Calculated properties

[PET-OMat-S (machine-learned potential)] Sr4AsI5 in C2/m: shear modulus (Hill average) = 8.94 GPa, Young's modulus (Hill average) = 21.99 GPa, Poisson's ratio (Hill average) = 0.230, longitudinal speed of sound in a polycrystal = 2.512 km/s, transverse speed of sound in a polycrystal = 1.488 km/s, elastic Debye temperature = 139.4 K
[SevenNet-l3i5 (machine-learned potential)] HfMnPt2 in I4/mmm: shear modulus (Hill average) = 29.19 GPa, Young's modulus (Hill average) = 82.04 GPa, elastic constant C11 = 175.1 GPa, elastic constant C12 = 97.20 GPa, elastic constant C13 = 145.2 GPa, elastic constant C33 = 257.6 GPa
[DFT-LDA] CrAlH6 in R-3: net moment = 0.4 μB per atom
[DFT-LDA] ZrAg2In4 in P4/mmm: density of states within about 0.2 eV of the Fermi level = 0.308 states/eV per atom
[r²SCAN] Li2MgZnSb2 in P-4m2: mean lattice thermal conductivity at 300 K = 4.631 W/(m K), lattice thermal conductivity across the c axis at 300 K = 4.855 W/(m K), lattice thermal conductivity along the c axis at 300 K = 4.184 W/(m K), mean lattice thermal conductivity at 300 K with a single isotope of each element = 4.745 W/(m K)
[DFT-LDA] Hf2Zr3MoN6 in P-62m: volume = 11 Å³ per atom
[GGA-PBEsol] InAl4N5 in I-4m2: lowest optical phonon at the zone centre (negative if imaginary) = 116.9 cm⁻¹, mean electronic relative permittivity = 5.231, long-wavelength refractive index (mean over directions) = 2.287, birefringence (extraordinary less ordinary index) = 0.016 [lab value: Al0.8In0.2N (alloy, P63mc): electronic permittivity 4.57 (film, in the basal plane, 300 K, spectroscopic ellipsometry), size of the birefringence 0.068 (film, at 413 nm, optically positive, spectroscopic ellipsometry)]
[MACE-MPA-0 (machine-learned potential)] digallium pentatelluride in I4/m: lowest optical phonon at the zone centre (negative if imaginary) = 53.94 cm⁻¹
[GGA-PBEsol] In2Al2N3As in Cmm2, at the lattice parameters of Ga2Al2N3As (remark: without LO-TO splitting): top optical phonon = 727 cm⁻¹
[r²SCAN] beta-BaZn2As2 in I4/mmm: volume = 23 Å³ per atom [lab value: BaZn2As2 (Pnma): volume 23.19 Å³/atom (diffraction)]
[r²SCAN] Ti4GaSn in P-6m2, -4.5% biaxial strain in the (11-20) plane: lowest optical phonon at the zone centre (negative if imaginary) = 97.65 cm⁻¹
[HSE] Ba2IrNiO6 in Fm-3m, +3% biaxial strain in the (001) plane (remark: without LO-TO splitting): top optical phonon = 757 cm⁻¹
[MACE-MPA-0 (machine-learned potential)] CaTe3 in Aea2: energy of formation = -0.7 eV per atom
[r²SCAN] NiAuIn4 in P4/mmm: volume = 21 Å³ per atom
[PET-OMAD-S (machine-learned potential)] Cs2KInBrCl3 in Pm: highest zone-centre vibration of the computed cell = 132.3 cm⁻¹, energy of mixing from Cs2KInBr4 and Cs2KInCl4 in the P2/m structure = 3.449 meV/atom
[GGA-PBEsol] LiVF6 in C2/m: energy of formation = -2.8 eV per atom
[r2SCAN+rVV10] Sb2Ga2AlN5 in R3m: density of states within about 0.2 eV of the Fermi level = 0.501 states/eV per atom
[SevenNet-l3i5 (machine-learned potential)] La3RuZn2 in P4/mmm: lowest optical phonon at the zone centre (negative if imaginary) = 31.76 cm⁻¹
[r²SCAN] ScHfZn4 in P4/mmm: resistivity at 300 K = 18 μΩ cm
[GGA-PBEsol] Ba2CuO2F2 in I4/mmm, under +3.6% shear between [110] and [001]: lowest optical phonon at the zone centre (negative if imaginary) = 82.49 cm⁻¹
[AM05] fluorite-type CoSi2 in Fm-3m, -1% biaxial strain in the (001) plane: resistivity times mean free path, ρλ (in the basal plane) = 9.274 10⁻¹⁶ Ω m², resistivity times mean free path, ρλ (along c) = 8.910 10⁻¹⁶ Ω m², energy relative to the unstrained cell = 1.892 meV/atom, mean in-plane stress, positive in tension = -2.361 GPa
[SevenNet-l3i5 (machine-learned potential)] Hf2ZrCN2 in P3m1: energy of formation = -1.6 eV per atom
[PET-OMAD-S (machine-learned potential)] Ru5Al3 in P-6m2: elastic constant C44 = 6.36 GPa, Poisson's ratio (Hill average) = 0.388
[r²SCAN] YHfB4 in P6/mmm, 2/2 superlattice: density = 7.876 g/cm³, mean distance to the nearest neighbour = 2.101 Å, lattice constant a = 3.203 Å, lattice constant c = 14.74 Å, mean distance from Y to its 12 nearest neighbours = 2.701 Å, mean distance from Hf to its 12 nearest neighbours = 2.524 Å